- BaPtCd3 (I4mm, #107): BLYP bulk modulus B0 51 GPa
- NaTaN2 (I-42d, #122): DFT (PBEsol) average electron effective mass 0.72 m0
- CGe12Si3 (P3m1, #156): DFT (r2SCAN) lowest zone-center optical phonon frequency (negative if imaginary) 37.78 1/cm
- SnHg4Se4Te (I-4m2, #119): HISS (remark: doubtful) calculated bandgap 0.51 eV
- NaInTiF6 (P312, #149): DFT (r2SCAN) calculated direct band gap 2.694 eV
- Si2Ge3C (Imm2, #44): hybrid DFT (HSE06) formation enthalpy 0.32 eV/atom
- AgNCO (P2_1/m, #11): PET-MAD-S 1.6+D3(BJ) (machine-learned potential) V/N 14.0 Å^3/atom; vs experiment: volume 14.89 Å³/atom (diffraction)
- Hf3TaN4 (P-6m2, #187): hybrid DFT (HSE06) calculated bandgap 0.00 eV
- Sr2PtAgN (P4/mmm): DFT (r2SCAN) lattice parameter a 5.408 Å, c lattice constant 3.855 Å, calculated density 7.248 g cm⁻³, mean NN distance 2.517 Å
- Pb2H2O2ClBr (P3m1, #156): OFR2 average electron effective mass 0.55 m0
- MgHg2ZnTe4 (P3m1, #156): GW (G₀W₀@HSE06) calculated direct band gap 1.032 eV
- Ba3SrHf2S8 (C2, #5): DFT (r2SCAN) average nearest-neighbor distance for sulfur atoms 2.391 Å